According to HSE06, cubic NaH [F-43m] has a calculated minimum vertical gap between the valence and conduction bands of 5.38 eV.
According to HSE06, Li6Sb4S9 [C2/m] has a calculated minimum vertical gap between the valence and conduction bands of 0.77 eV.
According to HSE06, orthorhombic RbAgGe2S5 [P2221] has a calculated minimum vertical gap between the valence and conduction bands of 3.01 eV.
According to PBE, monoclinic Er(OH)2Cl [P21/m] (remark: 4f levels left out) has a calculated minimum vertical gap between the valence and conduction bands of 4.73 eV.
At the r2SCAN+U level, monoclinic Th2MoO4(PO4)2 [C2/c] shows a calculated minimum vertical gap between the valence and conduction bands of 3.75 eV.
According to r2SCANh, orthorhombic BeHF [Pna21] has a calculated minimum vertical gap between the valence and conduction bands of 7.39 eV, a ρ_calc of 1.57 g/cm^3 and a decomposition energy (negative if stable) of 54 meV/atom.
According to r2SCAN+rVV10, orthorhombic Cs3Al4Rh2F21 [C2221] has a calculated minimum vertical gap between the valence and conduction bands of 1.44 eV.
At the HSE06 level, rhombohedral KPt2Te3 [R-3m] shows a calculated minimum vertical gap between the valence and conduction bands of 0.95 eV.
According to HSE06, KCaBi [P4/nmm] has a calculated minimum vertical gap between the valence and conduction bands of 1.56 eV.
According to HSE06, spinel HgAl2S4 has a calculated minimum vertical gap between the valence and conduction bands of 2.41 eV.
According to r2SCAN+rVV10, tetragonal EuGaHF4 [P4/nmm] has a calculated minimum vertical gap between the valence and conduction bands of 0.46 eV.
At the HSE06 level, monoclinic CsInSb2 [C2/m] shows a calculated minimum vertical gap between the valence and conduction bands of 0.55 eV.
According to r2SCANh, orthorhombic Na3GaGeO5 [P212121] has a calculated minimum vertical gap between the valence and conduction bands of 4.35 eV, a ρ_calc of 3.60 g/cm^3 and a decomposition energy (negative if stable) of 9 meV/atom.
According to HSE06, orthorhombic HoSBr [Pmmn] (remark: 4f levels left out) has a calculated minimum vertical gap between the valence and conduction bands of 3.77 eV.
At the r2SCANh level, PtGeSe [Pca21] shows a calculated minimum vertical gap between the valence and conduction bands of 1.61 eV and a ρ_calc of 10.44 g/cm^3. In experiments on it, the density is 10.57 g/cm³ (X-ray density).
At the HSE06 level, trigonal YAgZn2Te4 [P3m1] shows a calculated minimum vertical gap between the valence and conduction bands of 1.98 eV.
At the HSE06 level, rhombohedral Ba2PbWO6 [R-3] shows a calculated minimum vertical gap between the valence and conduction bands of 3.09 eV, a ρ_calc of 7.85 g/cm^3 and a decomposition energy (negative if stable) of 68 meV/atom.
According to HSE06, Li2HgSnSe4 [I-42m] has a calculated minimum vertical gap between the valence and conduction bands of 1.78 eV. Experimentally, Li2HgSnSe4 (Pmn21) has a band gap of 1.93 eV (single crystal).
At the r2SCAN+U level, HgFe2VO6 [P-1] shows a calculated minimum vertical gap between the valence and conduction bands of 1.88 eV.
At the r2SCAN level, FePtF6 [P-1] shows a calculated minimum vertical gap between the valence and conduction bands of 0.50 eV.
At the r2SCAN+U level, monoclinic VCl3 [C2/c] shows a calculated minimum vertical gap between the valence and conduction bands of 1.60 eV. Experimentally, VCl3 (R-3) has a band gap of 2.08 eV (film, 1 layer, 4.3 K, scanning tunnelling spectroscopy).
According to r2SCAN+D4, monoclinic GeAs [C2/m] has a calculated minimum vertical gap between the valence and conduction bands of 0.74 eV. Measurements on GeAs (C2/m) find a band gap of 0.8 eV (monoclinic layered, single crystal, 77 K, scanning tunnelling spectroscopy).
According to HSE06, monoclinic TlAgAsTe2 [P21/c] has a calculated minimum vertical gap between the valence and conduction bands of 1.32 eV.
At the HSEsol level, orthorhombic TlCdBr3 [Pnma] shows a calculated minimum vertical gap between the valence and conduction bands of 3.62 eV, a calculated fundamental gap including spin–orbit effects of 3.13 eV, a ρ_calc of 6.30 g/cm^3 and a decomposition energy (negative if stable) of -9 meV/atom.